HfZrSiGe [Pmm2, #25] / PET-OMAD-S (machine-learned potential) / volume 17.9 Å³ per atom
hexagonal lanthanum oxide / RPBE / volume 17.1 Å³ per atom [measured: La2O3 (Ia-3): volume = 18.62 Å³/atom (diffraction)]
CaGeCO [P3m1, #156] / GGA-PBEsol / volume 16.8 Å³ per atom
Ga₅AlP₆ [P3m1, #156] / MACE-MPA-0 (machine-learned potential) / volume 21.0 Å³ per atom
Heusler Co₂MnGa [Fm-3m, #225] / PET-OMat-S (machine-learned potential) / volume 11.5 Å³ per atom
yttrium fluoride [Pnma, #62], +1.5% biaxial strain parallel to (001) / GGA-PBE / theoretical band gap 7.52 eV
MnFe₂Pt [Pmm2, #25], +1% biaxial strain parallel to (100) / GGA-PBE / volume 13.5 Å³ per atom
Sn₄Ge₄Se₇Te [Pm, #6] / rVV10 / energy of formation -0.33 eV per atom
cadmium telluride / r²SCAN / volume 35.3 Å³ per atom [measured: volume = 34.01 Å³/atom (diffraction)]
SnC₈Si [P1, #1] / r²SCAN / density of states within about 0.4 eV of the Fermi level 0.060 states/eV per atom
Mo₇RuN₈ [P-3m1, #164] / PET-OMAD-S (machine-learned potential) / volume 9.8 Å³ per atom
TiSn₃Se₈ [R-3m, #166] / HSEsol / theoretical smallest direct gap 0.558 eV